With r²SCAN-L, we obtain for Ti2NbWAl2 in I4mm a V/N of 16.3 Å³/atom. Calculations on rutile tin dioxide ((100)-plane biaxial strain: +2%) with PET-OMAD-S+D3(BJ) (machine-learned potential) yield a wavenumber of the lowest-lying optical phonon at the Brillouin zone centre (negative if imaginary) of 142.0 1/cm. With rVV10, we obtain for Mo2VRh in P4/mmm a density of electronic states g(E) within roughly 0.2 eV on either side of the Fermi level of 1.133 states/eV per atom and a Fermi-surface average of vF of 2.808 10⁵ m/s. Calculations on NiTa2O6 in C2/m with PBEsol+U yield a total magnetic moment per atom of 0.22 Bohr magnetons per atom. With DD-RSH-CAM, we obtain for magnesium tantalate (MgTa2O6) in Imm2 a calculated minimum direct band gap of 5.766 eV. Measurements on MgTa2O6 (P42/mnm) find a band gap of 4.28 eV (absorption edge in optical transmission). With PBEsol, we obtain for monoclinic Ga2S3 in Cc (+2.4% biaxial strain in the (001) plane, other dimensions held) (remark: without LO-TO splitting) a maximum zone-center phonon frequency (no LO-TO splitting) of 389 1/cm. Experimentally, unstrained Ga2S3 (Cc) has a highest zone-centre phonon of 407 cm⁻¹ (powder, Raman scattering). With PBEsol, we obtain for LiMgPtBi in F-43m a bulk modulus K of 82 GPa. Calculations on CdCN2 in R-3m (+2.4% shear strain between [11-20] and [1-100]) with r²SCAN+D3(BJ) yield a strain-induced change in total energy of 0.717 meV atom⁻¹ and a shearing stress (τ) of 0.733 GPa. Calculations on Ge3Si in P-4m2 (uniaxial [001] strain of +3%) with PBEsol yield a V/N of 22.3 Å³/atom. Calculations on AgAuAl2Se4 in I-4 with PBEsol yield a V/N of 23.9 Å³/atom. Calculations on Li2Sr2PAs in P-6m2 with PBEsol yield a bulk modulus K of 45 GPa. With MACE-MPA-0 (machine-learned potential), we obtain for HfZr3Sn2N2 in P3m1 a formation energy of -1.12 eV atom⁻¹.